DFT results

monoclinic C2N4O4S3 (C2/c, monoclinic), P = 1.5 GPa by r²SCAN+rVV10 → mean electron mass 2.61 electron masses
rhombohedral Al4BNP4 (R3m, rhombohedral) by PBEsol → volume 16.4 Å³ per atom
hexagonal Co3Ge (P6_3/mmc, hexagonal) by PBEsol → net moment 0.74 μB per atom
Mo2WNi3AlGe2 (Pm) by HSE06 (remark: doubtful: it includes the strain energy of another functional's geometry) → energy of formation -0.08 eV per atom
Re3VS4Te4 (R3m) by r²SCAN → volume 21.7 Å³ per atom
tetragonal FeNiAg2 (P4mm, tetragonal) by PBEsol → energy of formation 0.17 eV per atom
SrSnO3 (Imma), at 5 GPa by TASK → calculated band gap 3.66 eV [lab value: SrSnO3 (Pnma) at ambient pressure: band gap = 3.9 eV (powder, 295 K, UV-Vis-NIR reflectance)]
orthorhombic Ti2WRu3Si3 (Amm2, orthorhombic) by r²SCAN → volume 14.1 Å³ per atom